With r2SCAN+rVV10, we obtain for the (001) face of NaCl-type yttrium monoarsenide (thickness t = 23.0 Å) a density of states within about 0.2 eV of the Fermi level of 0.057 states/eV per atom.
Calculations on the (100) face of Nb2CN (C2/m, monoclinic) (thickness t = 6.7 Å) with PBE yield a density of states within about 0.2 eV of the Fermi level of 0.453 states/eV per atom.
Calculations on the (100) face of ZrTiGeSi3 (C2, monoclinic) (thickness t = 4.3 Å) with PBEsol yield a density of states within about 0.2 eV of the Fermi level of 0.538 states/eV per atom.
Calculations on the (110) surface of TiWCr2C2 (P4mm) (8.5 Å film) with PBEsol (remark: doubtful) yield a density of states within about 0.2 eV of the Fermi level of 0.706 states/eV per atom.
Calculations on Co4HfZrSi4 (C2/m, monoclinic) with PBEsol yield a density of states within about 0.2 eV of the Fermi level of 0.508 states/eV per atom.
Calculations on the (001) face of CoNi2Si6 (Immm, orthorhombic) (thickness t = 17.1 Å) with r2SCAN yield a density of states within about 0.2 eV of the Fermi level of 0.155 states/eV per atom.
With PBEsol, we obtain for a (110) film of Hf2Au (roughly 9 angstroms thick) a density of states within about 0.2 eV of the Fermi level of 1.323 states/eV per atom.
With PBE, we obtain for PbGeCSi (R3m, rhombohedral) a density of states within about 0.2 eV of the Fermi level of 0.070 states/eV per atom.
Calculations on the (100) surface of SnSb (I-4m2) (14.9 Å film) with PBEsol yield a density of states within about 0.2 eV of the Fermi level of 0.500 states/eV per atom.
Calculations on W3Mo2 (C2/m, monoclinic) with LDA yield a density of states within about 0.2 eV of the Fermi level of 0.534 states/eV per atom.
With SCAN, we obtain for TiMoN (I41md, tetragonal) a density of states within about 0.2 eV of the Fermi level of 0.772 states/eV per atom.
With r2SCAN, we obtain for TiTaCN (R3m) a density of states within about 0.2 eV of the Fermi level of 0.327 states/eV per atom and a mean Fermi velocity of 6.754 10⁵ m/s.
Calculations on the (110) face of PtNiGeSi (P4mm, tetragonal) (thickness t = 9.5 Å) with LDA yield a density of states within about 0.2 eV of the Fermi level of 0.266 states/eV per atom.
Calculations on a sheet of GeTe3S (Cm, monoclinic) (1 ML) with rev-vdW-DF2 yield a density of states within about 0.2 eV of the Fermi level of 0.299 states/eV per atom.
Calculations on a (100) film of ruthenium diboride (roughly 7 angstroms thick) with LDA yield a density of states within about 0.2 eV of the Fermi level of 0.296 states/eV per atom.
Calculations on the (11-20) surface of CuZn (R-3m) (7.9 Å film) with PBE+D3 (remark: doubtful) yield a density of states within about 0.2 eV of the Fermi level of 0.288 states/eV per atom.
Calculations on the (11-20) face of RuRh (P-6m2, hexagonal) (thickness t = 6.7 Å) with RPBE yield a density of states within about 0.2 eV of the Fermi level of 1.498 states/eV per atom.
With r2SCAN, we obtain for V3B2 (P4/mbm, tetragonal) a density of states within about 0.2 eV of the Fermi level of 0.330 states/eV per atom.
Calculations on the (010) surface of RuNiGe2 (Pmc21) (12.3 Å film) with r2SCAN yield a density of states within about 0.2 eV of the Fermi level of 0.435 states/eV per atom.
With PBEsol, we obtain for the (010) surface of TiHf2NbC4 (C2/m) (4.8 Å film) a density of states within about 0.2 eV of the Fermi level of 0.477 states/eV per atom.
Calculations on the (110) face of CoFe3 (P4/mmm, tetragonal) (thickness t = 4.0 Å) with PBEsol yield a density of states within about 0.2 eV of the Fermi level of 1.014 states/eV per atom, a spin polarisation near the Fermi level of -61.05 % and a largest spin moment on one atom of 2.635 μB.
Calculations on the (311) surface of Ru (Fm-3m) (4.6 Å film) with PBE yield a density of states within about 0.2 eV of the Fermi level of 1.452 states/eV per atom.
In the lab, NiO (Fm-3m) shows an ordered moment of 1.94 μB (for Ni, at 2 K, by neutron diffraction, on a powder). With PBE, we obtain for rock-salt nickelous oxide (remark: not the ground state) a density of states within about 0.2 eV of the Fermi level of 0.629 states/eV per atom, a mean Fermi velocity of 3.424 10⁵ m/s, a spin polarisation near the Fermi level of 1.21 % and a largest spin moment on one atom of 1.331 μB.
Calculations on the (010) face of ZrTiW2N2 (Amm2, orthorhombic) (thickness t = 3.5 Å) with PBE yield a density of states within about 0.2 eV of the Fermi level of 1.066 states/eV per atom.